crystal & space group & method & bulk modulus [GPa] & expt. \\
\hline
Ta2Ru4CuGe & P4/mmm & r2SCAN & 263 & - \\
CuS$_3$TmZn & #2 & r2SCAN+rVV10 & 63 & - \\
FeMoO₃ & R32 & r2SCAN+U & 207 & - \\
Cu$_2$NbRbTe$_4$ & #40 & r2SCAN+rVV10 & 24 & - \\
Cr5O12 & R-3 & r2SCAN+U & 29 & - \\
AlVO4 & Cmm2 & r2SCAN & 208 & - \\
Ag & #12 & r2SCAN & 100 & Ag (Fm-3m): bulk modulus 101.2 GPa (single crystal, from literature single-crystal elastic constants) \\
Ca$_3$Ge$_3$O$_{12}$Sc$_2$ garnet & - & r2SCAN & 131 & - \\
CeAlBO₅ & C2/c & r2SCAN & 196 & - \\
Cu3Ga & Pm-3m & r2SCAN & 150 & - \\
orthorhombic LaTiO3 & Pnma & r2SCAN+U & 168 & - \\
BiBrSe & #62 & r2SCAN+D4 & 19 & - \\